{"compound": "L12-ordered CoPt3", "system": "+1.5% biaxial strain in the (001) plane", "method": "r²SCAN", "net magnetic moment μ [μ_B/atom]": 0.78, "experiment": "unstrained Co0.25Pt0.75 (Pm-3m): saturation moment per atom 0.7 μB"}
{"compound": "hexagonal La2CdCuSi2", "space_group": "#187", "method": "r²SCAN", "ΔHf [eV/atom]": -0.60}
{"compound": "Zn3Cd", "space_group": "R-3m", "system": "on the lattice of Zn3In", "method": "HSE06", "computed electronic band gap [eV]": 0.00}
{"compound": "trigonal Pb5CdS5Se", "space_group": "#156", "system": "+1% uniaxial strain along [0001]", "method": "r²SCAN", "total energy per atom referenced to zero strain [meV/atom]": 0.453, "stress along the uniaxial loading direction (positive for tension) [GPa]": 0.570}
{"compound": "monoclinic ordered Cu2HgSi0.5Ge0.5S4", "space_group": "#6", "system": "+1% uniaxial strain along [100]", "method": "HSE06", "frequency of the lowest Γ-point optical mode (negative values denote imaginary frequencies) [cm⁻¹]": 36.92}
{"compound": "orthorhombic Au3Cu5", "space_group": "#65", "method": "HISS+SOC", "cell volume per atom [Å^3/atom]": 14.0}
{"compound": "tetragonal ordered In0.25Ga0.25Al0.5P", "space_group": "#82", "method": "CAM-B3LYP", "computed electronic band gap [eV]": 5.03}
{"compound": "orthorhombic WNi", "space_group": "#51", "method": "BLYP", "computed electronic band gap [eV]": 0.00}
{"compound": "monoclinic InAlSe3", "space_group": "#12", "method": "rVV10", "cell volume per atom [Å^3/atom]": 27.4}
{"compound": "TlInBi2S4", "space_group": "R-3m", "system": "2 + 2 superlattice", "method": "r²SCAN+rVV10+SOC", "cell volume per atom [Å^3/atom]": 25.4}
{"compound": "cubic Sr6SiO8", "space_group": "#225", "method": "GGA-PBEsol", "bulk modulus B0 [GPa]": 100}
{"compound": "rhombohedral BaCuZnGa", "space_group": "#160", "method": "SevenNet-0 (machine-learned potential)", "remark": "without LO-TO splitting", "ω_max(Γ) [cm⁻¹]": 176}
{"compound": "rhombohedral Zr2CO", "space_group": "#166", "method": "MACE-MPA-0 (machine-learned potential)", "Hill-averaged shear modulus GH [GPa]": 101.3, "E_VRH [GPa]": 264.0, "elastic stiffness constant C11 [GPa]": 357.3, "elastic stiffness constant C12 [GPa]": 163.4, "elastic stiffness constant C13 [GPa]": 147.0, "elastic stiffness constant C33 [GPa]": 384.9}
{"compound": "trigonal ordered In0.25Ga0.25Al0.5N", "space_group": "#156", "method": "PET-MAD-S 1.6 (machine-learned potential)", "cell volume per atom [Å^3/atom]": 11.9}
{"compound": "TiNbO4", "space_group": "Cmmm", "method": "HSE06", "computed electronic band gap [eV]": 0.00}
{"compound": "rhombohedral Sn4MgSe2Te3", "space_group": "#160", "system": "on the lattice of Pb4MgSe2Te3", "method": "GGA-PBEsol", "remark": "without LO-TO splitting", "ω_max(Γ) [cm⁻¹]": 191}
{"compound": "trigonal Pd2In2Sn", "space_group": "#164", "method": "PET-MAD-S 1.6 (machine-learned potential)", "remark": "without LO-TO splitting", "ω_max(Γ) [cm⁻¹]": 161}
{"compound": "orthorhombic ordered Rb0.5K0.5NaSe0.5S0.5", "space_group": "#44", "method": "SevenNet-0 (machine-learned potential)", "cell volume per atom [Å^3/atom]": 29.5}
{"compound": "HfTiSe2Te2", "space_group": "P2/m", "system": "+1% uniaxial strain along [010]", "method": "r²SCAN-L", "N(E) within ~0.2 eV of EF [states/eV per atom]": 0.242}
{"compound": "orthorhombic ordered Al0.8Ga0.2N", "space_group": "#71", "method": "GGA-PBEsol", "electron band mass [m_0]": 0.52}
{"compound": "Li3Cr2MoO6", "space_group": "C2/m", "method": "r²SCAN", "remark": "doubtful", "D_calc [g/cm3]": 4.849, "mean distance to the closest neighbouring atom [Å]": 2.020, "lattice constant a [Å]": 5.056, "b [Å]": 8.785, "c-axis lattice parameter [Å]": 5.163, "conventional unit-cell parameter β [degrees]": 108.9}
{"compound": "orthorhombic TaMoAuPt", "space_group": "#47", "method": "PET-OMat-S (machine-learned potential)", "frequency of the lowest Γ-point optical mode (negative values denote imaginary frequencies) [cm⁻¹]": 75.32}
{"compound": "monoclinic MgZnHgO3", "space_group": "#10", "method": "GGA-PBEsol", "electron band mass [m_0]": 0.32}
{"compound": "Ni3PdTl8", "space_group": "Pm-3m", "method": "MACE-MPA-0 (machine-learned potential)", "remark": "without LO-TO splitting", "ω_max(Γ) [cm⁻¹]": 116}
{"compound": "tetragonal ordered In2Sb0.5P0.5Bi", "space_group": "#82", "method": "GGA-PBEsol", "remark": "without LO-TO splitting", "ω_max(Γ) [cm⁻¹]": 289}
{"compound": "orthorhombic W2IrNi", "space_group": "#47", "method": "r²SCAN", "ρ(300 K) [μΩ-cm]": 15.7}
{"compound": "L10 NiFe", "system": "+3% uniaxial strain along [100]", "method": "HSE06", "computed electronic band gap [eV]": 0.00}
{"compound": "orthorhombic CaS3", "space_group": "#41", "method": "Hartree-Fock", "remark": "doubtful: it relaxed to a cell whose proportions differ from the given one's by over 8%", "frequency of the highest optical mode at Γ in the computed cell [cm⁻¹]": 586.5}
{"compound": "rhombohedral Pb3ZnSTe3", "space_group": "#160", "method": "GGA-PBEsol", "ΔHf [eV/atom]": -0.34}
{"compound": "CaLa2Ir", "space_group": "R3m", "system": "at 2 GPa", "method": "PET-OMat-S (machine-learned potential)", "remark": "without LO-TO splitting", "ω_max(Γ) [cm⁻¹]": 142}
{"compound": "rhombohedral Y2Ga2Se", "space_group": "#166", "method": "GGA-PBEsol", "ρ(300 K) [μΩ-cm]": 40.7}
{"compound": "Sn3Ge3S2Te4", "space_group": "Cm", "method": "GGA-PBEsol", "remark": "doubtful: the gap is so narrow that the bands may be inverted", "directionally averaged hole effective mass (harmonic mean) [m_0]": 0.133}